Calculated properties

Compound & Symmetry & Case & lab value & Functional & Remark & Result \\
\hline
Ti2YS & R3m & - & - & r2SCAN & - & crystallographic density Dx 4.403 g/cm3; mean nearest-neighbor separation 2.595 Å; unit cell dimension a 3.470 Å; c-axis length 23.51 Å; ⟨dNN⟩ (Y site, 13-fold coordination) 3.433 Å \\
rhombohedral KNaSr2Br6 & R3 & - & - & r2SCAN & - & average electron effective mass 0.37 m_0 \\
rhombohedral Pb3MgSnTe5 & R3m & - & - & HSE06 & - & volume 32.4 Å^3/atom \\
trigonal Cu2GeSe3 & P31m & - & Cu2GeSe3 (Cc): formation enthalpy = -170 kJ/mol (at 298 K, by electromotive force measurements) & HSE06 & doubtful: it includes the strain energy of another functional's geometry & formation enthalpy -0.24 eV/atom \\
cubic IrAu3 & Pm-3m & - & - & PBEsol & - & volume 16.2 Å^3/atom \\
monoclinic Ca2ZnNAs & P21/m & - & - & PBEsol & - & transverse wave speed cT in a polycrystalline solid 3.147 km s⁻¹; Debye temperature from elastic constants 388.7 K \\
rhombohedral FeAuF6 & R-3 & biaxially strained by -0.8% in the (10-10) plane & - & r2SCAN & - & lowest ω_opt(Γ) (< 0 if imaginary) 118.1 cm^-1 \\
Cs2KRbS2 & P-4m2 & - & - & r2SCAN & - & volume 41.3 Å^3/atom \\